DFT results

[PBEsol] MoAlN2 (molybdenum aluminum nitride) (P4/mmm, No. 123), with the lattice vectors of MoVN2: wavenumber of the lowest-lying optical phonon at the Brillouin zone centre (negative if imaginary) = 206.1 1/cm
[r2SCAN] FeCl2 (C2/m), +1.5% uniaxial strain along [010] (remark: not the ground state): largest local magnetic moment (spin contribution) = 3.487 μB [measured: unstrained FeCl2 (hexagonal, R-3m): ordered moment = 4.4 μB (for Fe, neutron diffraction)]
[rVV10] ZrTe2 (P-3m1), on the lattice of IrTe2: DOS at EF = 0.360 states/eV per atom, average Fermi velocity = 3.554 10⁵ m/s
[r2SCAN] LaBiAl2O6 (P4/mmm) (remark: doubtful): hole conductivity effective mass (directional harmonic mean) = 1.242 m_0
[PBEsol] ZnV2O4 (I41/amd): heat of formation = -2.13 eV atom⁻¹
[PBEsol] MoS2 (molybdenum sulfide), isolated sheet, +3% uniaxial strain along the shortest lattice vector, other dimensions fixed: calculated bandgap = 1.45 eV
[PBE+D3(BJ)] Mg3S2Se (P-3m1, No. 164): volume per atom = 18.0 Å3/atom
[PBE+D3(BJ)] WMoS2Se2 (Pm, No. 6): volume per atom = 18.5 Å3/atom
[PBEsol] HfVSe4 (hafnium vanadium selenide) (P2/m, No. 10): magnetization M = 0.19 μB per atom
[PBEsol] Al4As3Sb (R3m, No. 160), +3.6% equibiaxial strain in (10-10): length of lattice vector c = 41.65 Å, density ρ = 3.688 g/cm³, mean nearest-neighbour distance = 2.515 Å, shortest Sb–X distance (X in the first shell) = 2.604 Å, maximum first-shell Sb–neighbour separation r_max = 2.725 Å, strain component in the direction normal to (10-10) = -2.261 %
[r2SCAN] Ag3In3SnSb (Pm), +1.2% biaxial strain in the (010) plane: length of lattice vector a = 5.734 Å, length of lattice vector b = 4.458 Å, length of lattice vector c = 7.529 Å, density ρ = 7.839 g/cm³, mean nearest-neighbour distance = 2.840 Å, shortest Sb–X distance (X in the first shell) = 2.850 Å
[r2SCAN] orthorhombic La2TiO5, ε_[100] = +2.4%, uniaxial: length of lattice vector a = 11.29 Å, length of lattice vector b = 3.909 Å, length of lattice vector c = 11.30 Å, density ρ = 5.400 g/cm³, mean nearest-neighbour distance = 2.076 Å, shortest Ti–X distance (X in the first shell) = 1.795 Å [measured: La2TiO5 (Pnma): a = 11.007, b = 3.944, c = 11.4 Å (293 K, diffraction, on the paper's own axes); unstrained La2TiO5 (Pnma): density = 5500 kg/m³]
[PBE] Al2PAs (R3m), -0.75% uniaxial strain along [11-20]: wavenumber of the lowest-lying optical phonon at the Brillouin zone centre (negative if imaginary) = 89.37 1/cm
[mBJ] CdMn3Te4 (cadmium manganese telluride) (R3m, No. 160): largest local magnetic moment (spin contribution) = 4.451 μB
[revPBE] WSe2 (tungsten selenide), isolated sheet, with the lattice vectors of TiSe2: WF = 4.65 eV
[HSE06@PBE] InGaAl4N6 (indium gallium aluminum nitride) (Cm, No. 8), -1.6% equibiaxial strain in (100): calculated Eg^dir = 3.739 eV
[AM05] Sc2AlN3 (scandium aluminum nitride) (P-3m1, No. 164), ε_[1-100] = +3%, uniaxial: elastic strain energy = 10.57 meV atom⁻¹, uniaxial stress σ (positive in tension) = 10.71 GPa
[PBEsol] Ga2Al3P5 (gallium aluminum phosphide) (Imm2, No. 44): volume per atom = 20.3 Å3/atom
[PBEsol] Sc2In3Al2N7 (scandium indium aluminum nitride) (R3m, No. 160), ε = +1.5% along [0001], all other strain components zero: hole conductivity effective mass (directional harmonic mean) = 0.583 m_0, elastic strain energy = 3.048 meV atom⁻¹, uniaxial stress σ (positive in tension) = 6.177 GPa
[PET-OMAD-S (machine-learned potential)] Ge2Si (C2/m, No. 12): bulk modulus K = 71 GPa
[PET-OMat-S+D3(BJ) (machine-learned potential)] rhombohedral LaAlO3, (0001) plane strained biaxially by +3%, remaining dimensions unchanged (remark: without LO-TO splitting): ω_max(Γ) = 680 1/cm
[PBE+SOC] intermetallic Mg7La (P4/mmm, No. 123), -2% equibiaxial strain in (001): calculated bandgap = 0.00 eV
[MACE-MPA-0+D3(BJ) (machine-learned potential)] BaSe (barium selenide) (Fm-3m, No. 225), with the lattice vectors of BaS: bulk modulus K = 60 GPa [measured: unstrained BaSe (Fm-3m): bulk modulus = 43.4 GPa]
[PBEsol] cubic MoC: heat of formation = 0.07 eV atom⁻¹ [measured: MoC (phase not stated): formation enthalpy = -2 kcal/mol (298 K)]
[PBE] CdVN2 (cadmium vanadium nitride) (R-3m, No. 166), with the lattice vectors of MnVN2: mean nearest-neighbour distance = 2.003 Å, mean Cd-site bond distance (CN = 6) = 2.195 Å
[r2SCAN] VSe4 (vanadium selenide) (C2/c, No. 15) (remark: doubtful: it includes the strain energy of another functional's geometry): heat of formation = -0.47 eV atom⁻¹
[PBEsol] Ba2SrZr3O9 (barium strontium zirconium oxide) (Cmmm, No. 65) (remark: doubtful): hole conductivity effective mass (directional harmonic mean) = 1.225 m_0
[PBEsol] alpha-NaN3, at 4.5 gigapascals (remark: doubtful): effective mass of electrons = 1.10 m_0
[PBEsol] A15 Mo3Pt (Pm-3n, No. 223), ε_[111] = -2.4%, uniaxial: volume per atom = 15.2 Å3/atom [measured: unstrained Mo3Pt (Pm-3n): volume = 15.50 Å³/atom (diffraction)]
[AM05] RuMo2Pd (P4/mmm): density of states within about 0.4 eV of the Fermi energy = 1.013 states/eV per atom
[PBE] Rb4SeS4 (P-43m, No. 215), applied [110]–[001] shear of +3%: mean nearest-neighbour distance = 2.833 Å, shortest Se–X distance (X in the first shell) = 2.420 Å, maximum first-shell Se–neighbour separation r_max = 2.445 Å
[r2SCAN] WPt (Pmma), on the lattice of WAg: density of states within about 0.2 eV of the Fermi energy = 0.528 states/eV per atom, average Fermi velocity = 4.871 10⁵ m/s